- Co1 Ge2 Ni1 (Pmn21), neutral nickel-on-cobalt antisite, 32-atom cell: GGA-PBE D(E) averaged from about 0.4 eV below to about 0.4 eV above E_F 0.410 states/eV per atom
- Al1 C2 W3 (P63/mmc): GGA-PBEsol D(E) averaged from about 0.4 eV below to about 0.4 eV above E_F 0.650 states/eV per atom
- C5 W1 Zr4 (R-3m), neutral vacancy on the zirconium sublattice (site 2 of 2), 30-atom cell: WC D(E) averaged from about 0.4 eV below to about 0.4 eV above E_F 0.395 states/eV per atom
- ordered Si0.5Ge0.25Sn0.25 (P3m1), neutral interstitial hydrogen, 32-atom cell: r²SCAN D(E) averaged from about 0.4 eV below to about 0.4 eV above E_F 0.115 states/eV per atom
- BaFe2Al9 (P6/mmm), Ni substituting for Fe, 1 in 4: AM05 D(E) averaged from about 0.4 eV below to about 0.4 eV above E_F 0.432 states/eV per atom
- Y2C2IBr, sheet: r²SCAN D(E) averaged from about 0.4 eV below to about 0.4 eV above E_F 0.236 states/eV per atom
- orthorhombic PdSn, (010) surface plane, 3.9 Å film: GGA-PBEsol D(E) averaged from about 0.4 eV below to about 0.4 eV above E_F 0.485 states/eV per atom
- Bi2 Co1 Hf6 (P-62m): MS2 D(E) averaged from about 0.4 eV below to about 0.4 eV above E_F 0.714 states/eV per atom
- Nb4MnC2S4 (P2/m): LAK D(E) averaged from about 0.4 eV below to about 0.4 eV above E_F 0.331 states/eV per atom, spin polarization P close to the Fermi level 5.26 %, largest local magnetic moment (spin contribution) 3.728 Bohr magnetons
- LiYGa4 (P-6m2): LDA D(E) averaged from about 0.4 eV below to about 0.4 eV above E_F 0.138 states/eV per atom
- C1 Nb1 (I4/mmm), sulfur substituting for carbon, under +1.6% of biaxial strain in the (001) plane, 6.25% S: GGA-PBE D(E) averaged from about 0.4 eV below to about 0.4 eV above E_F 0.339 states/eV per atom
- TaW2N3 (R32), neutral N vacancy, 24-atom cell: GGA-PBEsol D(E) averaged from about 0.4 eV below to about 0.4 eV above E_F 0.360 states/eV per atom
- Na4CaCS (P-6m2): GGA-PBEsol D(E) averaged from about 0.4 eV below to about 0.4 eV above E_F 0.145 states/eV per atom
- Se4 Ta1 W1, sheet: GGA-PBE D(E) averaged from about 0.4 eV below to about 0.4 eV above E_F 0.484 states/eV per atom
- MgCu2-type ZrZn2: GGA-PBE (remark: doubtful) D(E) averaged from about 0.4 eV below to about 0.4 eV above E_F 0.946 states/eV per atom
- WP (I41md), S substituting for P, 1 in 18: GGA-PBE D(E) averaged from about 0.4 eV below to about 0.4 eV above E_F 0.508 states/eV per atom
- Cu1 O2 Zn1 (P3m1), neutral copper-on-zinc antisite, 36-atom cell: GGA-PBEsol D(E) averaged from about 0.4 eV below to about 0.4 eV above E_F 0.692 states/eV per atom
- Bi1 Mn6 Sn1 (P-6m2), neutral vacancy on the manganese sublattice (10-fold site), 24-atom cell: AM05 D(E) averaged from about 0.4 eV below to about 0.4 eV above E_F 1.105 states/eV per atom, spin polarization P close to the Fermi level 15.84 %, net spin magnetisation per cell 32.93 Bohr magnetons, largest local magnetic moment (spin contribution) 2.719 Bohr magnetons
- B1 C1 Ta4 (P4/mcc), vanadium substituting for tantalum, 1 in 16: GGA-PBEsol (remark: doubtful: the cells may differ in a second way, such as a distortion that only some of them made, so their differences needn't come from the stated change) D(E) averaged from about 0.4 eV below to about 0.4 eV above E_F 0.452 states/eV per atom
- Sn2SiGe3 (P3m1): GGA-PBEsol D(E) averaged from about 0.4 eV below to about 0.4 eV above E_F 0.088 states/eV per atom
- Pb1 Zn1 (Pm-3m), cadmium substituting for zinc, 1 in 16: GGA-PBE D(E) averaged from about 0.4 eV below to about 0.4 eV above E_F 0.472 states/eV per atom
- A15 Zr3Au: GGA-PBEsol D(E) averaged from about 0.4 eV below to about 0.4 eV above E_F 0.959 states/eV per atom
- B2 Mn1 (P6/mmm): GGA-PBEsol D(E) averaged from about 0.4 eV below to about 0.4 eV above E_F 0.268 states/eV per atom, largest local magnetic moment (spin contribution) 2.179 Bohr magnetons; vs experiment: ordered moment = 2.6 μB (powder, for Mn, neutron diffraction)
- Bi1 Hf1 Pd1 (I4mm), neutral bismuth-on-hafnium antisite, 27-atom cell: GGA-PBEsol D(E) averaged from about 0.4 eV below to about 0.4 eV above E_F 0.563 states/eV per atom
- C3 Nb1 Ta2 (C2/m): r²SCAN D(E) averaged from about 0.4 eV below to about 0.4 eV above E_F 0.303 states/eV per atom
- HfZrTaVTe8 (P2/m): LAK D(E) averaged from about 0.4 eV below to about 0.4 eV above E_F 0.341 states/eV per atom, spin polarization P close to the Fermi level 26.64 %, largest local magnetic moment (spin contribution) 1.988 Bohr magnetons
- fluorite-type CoSi2 (Fm-3m), zinc substituting for silicon, 1 in 16: GGA-PBEsol D(E) averaged from about 0.4 eV below to about 0.4 eV above E_F 0.424 states/eV per atom
- Ag4 Cu1 Mg3 (C222): LDA D(E) averaged from about 0.4 eV below to about 0.4 eV above E_F 0.281 states/eV per atom, Mg3Cu5–Mg3Ag5 mixing energy (C222 endmembers as reference) 12.49 meV per atom
- pyrite-type PdSe2: vdW-DF-cx D(E) averaged from about 0.4 eV below to about 0.4 eV above E_F 0.567 states/eV per atom
- Cd1 Mg2 Pr1 (Fm-3m): GGA-PBEsol D(E) averaged from about 0.4 eV below to about 0.4 eV above E_F 2.399 states/eV per atom, spin polarization P close to the Fermi level 82.80 %, largest local magnetic moment (spin contribution) 2.240 Bohr magnetons
- Co3 Cu2 (P-3m1), ruthenium substituting for cobalt (site 2 of 3), 16.7% Ru: r²SCAN D(E) averaged from about 0.4 eV below to about 0.4 eV above E_F 0.693 states/eV per atom, spin polarization P close to the Fermi level -35.55 %, net spin magnetisation per cell 8.502 Bohr magnetons, largest local magnetic moment (spin contribution) 1.837 Bohr magnetons
- Al4 Ni1 Ru1 (R-3m): GGA-PBEsol D(E) averaged from about 0.4 eV below to about 0.4 eV above E_F 0.492 states/eV per atom